r2SCAN run on trigonal Mn5 Nb5 Si6 (space group P31m, No. 157), at 2 GPa finished: net magnetic moment = 0.87 μB/atom
PBEsol run on B20 MnSi (space group P2₁3, No. 198), -1% biaxial strain in the (001) plane finished: net magnetic moment = 0.47 μB/atom; vs measured: unstrained MnSi (P213): saturation moment per atom 0.2 μB (magnetization measurement)
PBE+U run on ilmenite NiTiO3 (space group R-3), -1.2% uniaxial strain along [1-100] finished: net magnetic moment = 0.40 μB/atom; vs measured: unstrained NiTiO3 (R-3): saturation moment per atom 0.446 μB (in a saturating field, 1.5 K, pulsed-field magnetisation)
r2SCAN run on monoclinic Ba1 Cu1 F7 V1 (space group C2, No. 5) finished: net magnetic moment = 0.00 μB/atom
PBE+U run on LiGd4CuO7 (space group C2/m) finished: net magnetic moment = 0.00 μB/atom
PBEsol run on orthorhombic Cr1 Nb1 Se4 (space group Cmmm, No. 65) finished: net magnetic moment = 0.44 μB/atom
PBE run on hexagonal C1 Fe2 Lu1 (space group P6₂22, No. 180) finished: net magnetic moment = 0.65 μB/atom
revTPSS run on MnPtNi6 (space group P4/mmm) finished: net magnetic moment = 0.91 μB/atom